formula; space group; case; experiment; method; calculated energy band gap [eV]
BeNaAs(11-20) surface; No. 194; 5.7 Å slab; -; PBE; 1.21
Zn2MgO3(1 0 0) surface; No. 5; 4.8 Å slab; Zn2MgO3 (alloy, P63mc): band gap = 3.99 eV (film, optical transmission); PBEsol; 1.88
ordered Hf0.5Ti0.5O2; No. 13; -; Hf0.5Ti0.5O2 (orthorhombic, Pbcn): optical gap = 3.42 eV (film, annealed, indirect allowed transition, XPS Hf:Ti 0.38:0.62, optical absorption); HSE06; 4.40
t-hafnium(IV) oxide(1 0 0) surface; -; 9.0 Å slab; bulk HfO2 (monoclinic, P21/c): band gap = 5.7 eV; r2SCAN; 3.60
gamma′-AlCu3; -; -; -; PBE; 0.00
NiMnCoFe(1 1 0) surface; No. 99; 6.1 Å slab; -; PBE; 0.00
Al2InLuO6; No. 146; -; -; r2SCAN; 3.53
Sc2GaN3; I4/mmm; -; -; PBEsol; 0.34